{"formula": "tetragonal HfO3Sr", "sg": "I4/mcm", "observed": "HfO3Sr (Pnma): band gap 6.1 eV (film, spectroscopic ellipsometry)", "xc": "LDA", "theoretical direct band gap [eV]": 4.098}
{"formula": "galena (PbS)", "sg": "Fm-3m", "case": "+2.4% uniaxial strain along [001], other dimensions held", "observed": "unstrained PbS (Fm-3m): highest zone-centre phonon 65 cm⁻¹ (at 300 K)", "xc": "r2SCAN", "remark": "without LO-TO splitting", "highest Γ-point phonon frequency [1/cm]": 59}
{"formula": "Be2Mn", "sg": "P63/mmc", "case": "+1.6% biaxial strain in the (0001) plane", "observed": "unstrained Be2Mn (MgZn2 type, P63/mmc): a = 4.231, c = 6.909 Å; unstrained Be2Mn (P63/mmc): density 4.494 g/cm³ (X-ray density)", "xc": "PBEsol", "cell parameter a [Å]": 4.192, "cell parameter along the c axis [Å]": 6.674, "mass per unit volume [g cm⁻³]": 4.771, "average nearest-neighbor distance ⟨dNN⟩ [Å]": 2.164, "minimum distance from Mn to its nearest neighbors [Å]": 2.391, "longest Mn bond length in the first coordination shell [Å]": 2.557}
{"formula": "Cd2ZnSe3", "sg": "P3m1", "case": "+1.5% biaxial strain in the (11-20) plane", "xc": "PBEsol", "average volume per atom [Å³/atom]": 26.6}
{"formula": "monoclinic AlGaO3", "sg": "C2/m", "case": "on the lattice of InAlO3", "observed": "AlGaO3 (alloy, R-3c): band gap 6.45 eV (film, XPS energy-loss onset)", "xc": "HSE06@PBE", "theoretical direct band gap [eV]": 3.551}
{"formula": "orthorhombic Ba4CaO15Zr5", "sg": "Cmmm", "xc": "PBE", "theoretical energy gap [eV]": 3.18}
{"formula": "trigonal S4VZr", "sg": "P-3m1", "case": "on the lattice of HfZrS4", "xc": "PBE+D3(BJ)", "theoretical energy gap [eV]": 0.00}
{"formula": "hexagonal FeGe", "sg": "P6/mmm", "case": "+2.4% shear strain between [0001] and [1-100]", "observed": "FeGe (P213): net moment 0.5 μB/atom (on a bulk sample)", "xc": "WC", "magnetization M [μB/atom]": 0.64}
{"formula": "rhombohedral Sb2V3", "sg": "R-3m", "case": "-1% biaxial strain in the (0001) plane", "xc": "r2SCAN", "average volume per atom [Å³/atom]": 17.5}
{"formula": "cubic In4PSb3", "sg": "P-43m", "case": "-0.75% uniaxial strain along [110]", "xc": "MACE-MPA-0+D3(BJ) (machine-learned potential)", "minimum optical phonon frequency ω_min at the Γ point (imaginary modes negative) [1/cm]": 38.32}
{"formula": "monoclinic AsGa6P2Sb3", "sg": "Pm", "case": "-2.4% biaxial strain in the (001) plane", "xc": "PET-MAD-S 1.6 (machine-learned potential)", "average volume per atom [Å³/atom]": 23.9}
{"formula": "orthorhombic GeSi", "sg": "Pmma", "case": "-1% biaxial strain in the (100) plane", "observed": "Si0.5Ge0.5 (diamond-type random alloy, Fd-3m): highest zone-centre phonon 490 cm⁻¹ (film, 300 K, Raman scattering)", "xc": "PBEsol", "remark": "without LO-TO splitting", "highest Γ-point phonon frequency [1/cm]": 487}